crystal & symmetry & case & experiment & functional & remark & result \\
\hline
Ga5H9 & I4mm & - & - & GW (G0W0@PBEsol) & - & threshold energy for strong absorption (10 per micrometer) 4.763 eV; reflectance at 589 nm 10.61 %; n(589 nm) 1.966; extinction coefficient κ (λ = 589 nm) 0.000; n(193 nm) 2.075; extinction coefficient κ (λ = 193 nm) 1.324 \\
TeSe3O8 & Pm & - & - & r2SCAN+rVV10 & - & threshold energy for strong absorption (10 per micrometer) 4.322 eV; reflectance at 589 nm 14.29 %; n(589 nm) 2.216; extinction coefficient κ (λ = 589 nm) 0.000; n(193 nm) 2.201; extinction coefficient κ (λ = 193 nm) 1.496 \\
YLuH$_2$O$_2$S$_2$ & Pm & -1.2% isotropic strain within the (001) plane & - & DSH & - & threshold energy for strong absorption (10 per micrometer) 5.190 eV; reflectance at 589 nm 13.00 %; n(589 nm) 2.128; extinction coefficient κ (λ = 589 nm) 0.000; n(193 nm) 2.721; extinction coefficient κ (λ = 193 nm) 1.011 \\
MnZr3O8 & R-3m & - & - & rev-vdW-DF2 & - & threshold energy for strong absorption (10 per micrometer) 2.307 eV; reflectance at 589 nm 28.53 %; n(589 nm) 3.277; extinction coefficient κ (λ = 589 nm) 0.222; n(193 nm) 2.370; extinction coefficient κ (λ = 193 nm) 1.387 \\
Cs$_6$TaNbTe$_8$ & P$\bar{4}$3m & - & - & HSE06 & - & threshold energy for strong absorption (10 per micrometer) 2.447 eV; reflectance at 589 nm 21.34 %; n(589 nm) 2.713; extinction coefficient κ (λ = 589 nm) 0.092; n(193 nm) 1.921; extinction coefficient κ (λ = 193 nm) 1.021 \\
perovskite SrBiO$_3$ & - & -1.5% isotropic strain within the (010) plane & - & mBJ & - & threshold energy for strong absorption (10 per micrometer) 1.587 eV; reflectance at 589 nm 19.25 %; n(589 nm) 1.234; extinction coefficient κ (λ = 589 nm) 1.059; n(193 nm) 2.063; extinction coefficient κ (λ = 193 nm) 0.724 \\
Sr$_2$ZnWO$_6$ & I4/m & - & - & PBEsol & - & threshold energy for strong absorption (10 per micrometer) 3.306 eV; reflectance at 589 nm 18.06 %; n(589 nm) 2.478; extinction coefficient κ (λ = 589 nm) 0.000; n(193 nm) 2.189; extinction coefficient κ (λ = 193 nm) 0.606 \\
BiMoN$_3$ & Ama2 & - & - & BEEF-vdW & - & threshold energy for strong absorption (10 per micrometer) 1.400 eV; reflectance at 589 nm 39.88 %; n(589 nm) 3.990; extinction coefficient κ (λ = 589 nm) 1.283; n(193 nm) 1.828; extinction coefficient κ (λ = 193 nm) 2.160 \\
K$_2$CuAgHf$_2$Se$_6$ & Amm2 & lattice fixed to that of K$_2$CuAgHf$_2$S$_6$ & - & r2SCAN & - & threshold energy for strong absorption (10 per micrometer) 2.158 eV; reflectance at 589 nm 31.43 %; n(589 nm) 3.491; extinction coefficient κ (λ = 589 nm) 0.441; n(193 nm) 2.183; extinction coefficient κ (λ = 193 nm) 1.814 \\
SrCaTe$_4$ & P4/nbm & - & - & TASK & - & threshold energy for strong absorption (10 per micrometer) 2.260 eV; reflectance at 589 nm 29.91 %; n(589 nm) 3.407; extinction coefficient κ (λ = 589 nm) 0.146; n(193 nm) 2.085; extinction coefficient κ (λ = 193 nm) 1.633 \\
ZnSiO$_3$ & Pnma & lattice fixed to that of ZnGeO$_3$ & unstrained ZnSiO3 (amorphous): refractive index 1.65 (at 589 nm) & PBEsol & - & threshold energy for strong absorption (10 per micrometer) 4.334 eV; reflectance at 589 nm 13.54 %; n(589 nm) 2.165; extinction coefficient κ (λ = 589 nm) 0.000; n(193 nm) 2.553; extinction coefficient κ (λ = 193 nm) 0.717 \\
Na$_2$TlCl$_5$ & I4mm & - & - & r2SCAN+D3(BJ) & - & threshold energy for strong absorption (10 per micrometer) 3.472 eV; reflectance at 589 nm 5.338 %; n(589 nm) 1.601; extinction coefficient κ (λ = 589 nm) 0.000; n(193 nm) 1.481; extinction coefficient κ (λ = 193 nm) 0.030 \\
BAsH5Br & Cmc21 & - & - & r2SCAN+D3(BJ) & - & threshold energy for strong absorption (10 per micrometer) 5.444 eV; reflectance at 589 nm 8.369 %; n(589 nm) 1.814; extinction coefficient κ (λ = 589 nm) 0.000; n(193 nm) 2.329; extinction coefficient κ (λ = 193 nm) 0.582 \\
BaSrTl$_2$I$_6$ & R3 & - & - & HSE06 & - & threshold energy for strong absorption (10 per micrometer) 4.546 eV; reflectance at 589 nm 11.26 %; n(589 nm) 2.010; extinction coefficient κ (λ = 589 nm) 0.000; n(193 nm) 1.695; extinction coefficient κ (λ = 193 nm) 1.559 \\
Ga$_7$N$_3$Sb$_2$As$_2$ & P1 & - & - & LAK & - & threshold energy for strong absorption (10 per micrometer) 1.849 eV; reflectance at 589 nm 35.80 %; n(589 nm) 3.859; extinction coefficient κ (λ = 589 nm) 0.658; n(193 nm) 1.744; extinction coefficient κ (λ = 193 nm) 2.409 \\
YInTa$_2$O$_8$ & P2 & - & - & HSE06 & - & threshold energy for strong absorption (10 per micrometer) 5.798 eV; reflectance at 589 nm 12.01 %; n(589 nm) 2.061; extinction coefficient κ (λ = 589 nm) 0.000; n(193 nm) 3.019; extinction coefficient κ (λ = 193 nm) 0.561 \\
MgNb$_2$O$_5$ & Cmcm & - & - & MS2 & - & threshold energy for strong absorption (10 per micrometer) 0.896 eV; reflectance at 589 nm 21.34 %; n(589 nm) 2.411; extinction coefficient κ (λ = 589 nm) 0.791; n(193 nm) 2.001; extinction coefficient κ (λ = 193 nm) 1.024 \\
CsSrBi & P4/nmm & under 2 GPa & - & PBEsol & - & threshold energy for strong absorption (10 per micrometer) 1.775 eV; reflectance at 589 nm 36.17 %; n(589 nm) 3.809; extinction coefficient κ (λ = 589 nm) 0.863; n(193 nm) 0.878; extinction coefficient κ (λ = 193 nm) 1.140 \\
beta-GaSe & P6$_3$/mmc & +1% [0001] uniaxial strain & unstrained GaSe (phase not stated): refractive index 2.75 (single crystal, at 1547 nm) & HSE06+D3 & - & threshold energy for strong absorption (10 per micrometer) 3.640 eV; reflectance at 589 nm 21.60 %; n(589 nm) 2.737; extinction coefficient κ (λ = 589 nm) 0.011; n(193 nm) 2.031; extinction coefficient κ (λ = 193 nm) 2.085 \\
YAlTa$_2$O$_8$ & P2 & - & - & r2SCAN & - & threshold energy for strong absorption (10 per micrometer) 4.850 eV; reflectance at 589 nm 13.65 %; n(589 nm) 2.172; extinction coefficient κ (λ = 589 nm) 0.000; n(193 nm) 2.289; extinction coefficient κ (λ = 193 nm) 1.331 \\
YAlO2S & P4mm & -1.2% biaxial strain in the (001) plane & - & PBEsol & - & threshold energy for strong absorption (10 per micrometer) 4.354 eV; reflectance at 589 nm 16.01 %; n(589 nm) 2.334; extinction coefficient κ (λ = 589 nm) 0.000; n(193 nm) 2.557; extinction coefficient κ (λ = 193 nm) 1.159 \\
Al$_3$B$_3$N$_3$SbP$_2$ & P31m & +1.5% isotropic strain within the (0001) plane & - & DD-r2SCANH & - & threshold energy for strong absorption (10 per micrometer) 3.325 eV; reflectance at 589 nm 23.94 %; n(589 nm) 2.916; extinction coefficient κ (λ = 589 nm) 0.043; n(193 nm) 2.494; extinction coefficient κ (λ = 193 nm) 1.690 \\
Sr$_5$BiPO$_2$ & Cm & lattice fixed to that of Ba$_5$BiPO$_2$ & - & HSE06 & - & threshold energy for strong absorption (10 per micrometer) 1.997 eV; reflectance at 589 nm 30.33 %; n(589 nm) 3.314; extinction coefficient κ (λ = 589 nm) 0.644; n(193 nm) 1.218; extinction coefficient κ (λ = 193 nm) 1.200 \\
PbZn5S4Te2 & R3 & - & - & r2SCAN0 & - & threshold energy for strong absorption (10 per micrometer) 4.372 eV; reflectance at 589 nm 17.94 %; n(589 nm) 2.470; extinction coefficient κ (λ = 589 nm) 0.000; n(193 nm) 2.849; extinction coefficient κ (λ = 193 nm) 2.089 \\
LiBSe$_2$ & I$\bar{4}$2d & -1% [001] uniaxial strain & - & HSE06 & - & threshold energy for strong absorption (10 per micrometer) 4.755 eV; reflectance at 589 nm 17.77 %; n(589 nm) 2.458; extinction coefficient κ (λ = 589 nm) 0.000; n(193 nm) 3.142; extinction coefficient κ (λ = 193 nm) 1.789 \\
CsK2TlCl4 & P2/m & +1.5% biaxial strain in the (010) plane, other dimensions held & - & PBEsol0 & - & threshold energy for strong absorption (10 per micrometer) 5.962 eV; reflectance at 589 nm 6.006 %; n(589 nm) 1.649; extinction coefficient κ (λ = 589 nm) 0.000; n(193 nm) 2.246; extinction coefficient κ (λ = 193 nm) 0.403 \\
MoTe$_2$ & P$\bar{6}$m2 & under 2 GPa & MoTe2 (2H, P63/mmc) at ambient pressure: refractive index 4.84 (at 1550 nm, in the basal plane, spectroscopic ellipsometry) & AK13 & - & threshold energy for strong absorption (10 per micrometer) 1.348 eV; reflectance at 589 nm 41.81 %; extinction coefficient κ (λ = 589 nm) 1.415; n(193 nm) 1.407; extinction coefficient κ (λ = 193 nm) 1.654 \\
LaF$_3$ & P6$_3$/mmc & - & LaF3 (P-3c1): refractive index 1.592 (single crystal, at 1064 nm, 300 K) & r2SCAN & - & threshold energy for strong absorption (10 per micrometer) 7.316 eV; reflectance at 589 nm 6.229 %; n(589 nm) 1.665; extinction coefficient κ (λ = 589 nm) 0.000; n(193 nm) 1.892; extinction coefficient κ (λ = 193 nm) 0.000 \\
SnV$_2$O$_6$ & C2/c & - & - & PBEsol & - & threshold energy for strong absorption (10 per micrometer) 0.928 eV; reflectance at 589 nm 27.62 %; n(589 nm) 2.861; extinction coefficient κ (λ = 589 nm) 0.951; n(193 nm) 2.038; extinction coefficient κ (λ = 193 nm) 1.604 \\
InTaP2O8 & C2/m, no. 12 & - & - & r2SCANh & - & threshold energy for strong absorption (10 per micrometer) 5.434 eV; reflectance at 589 nm 8.404 %; n(589 nm) 1.817; extinction coefficient κ (λ = 589 nm) 0.000; n(193 nm) 2.125; extinction coefficient κ (λ = 193 nm) 1.299 \\
Cu$_2$MgSiSSe$_3$ & Cm & - & - & LC-ωPBE & doubtful: the result may have an error that comes from the set-up or the analysis & threshold energy for strong absorption (10 per micrometer) 7.247 eV \\
CuF3 & C2/m & +1.5% shear strain between [010] and [001] & - & HSE06+D3(BJ) & doubtful: the result may have an error that comes from the set-up or the analysis & threshold energy for strong absorption (10 per micrometer) 4.034 eV; reflectance at 589 nm 8.694 %; n(589 nm) 1.836; n(193 nm) 0.673; extinction coefficient κ (λ = 193 nm) 0.945 \\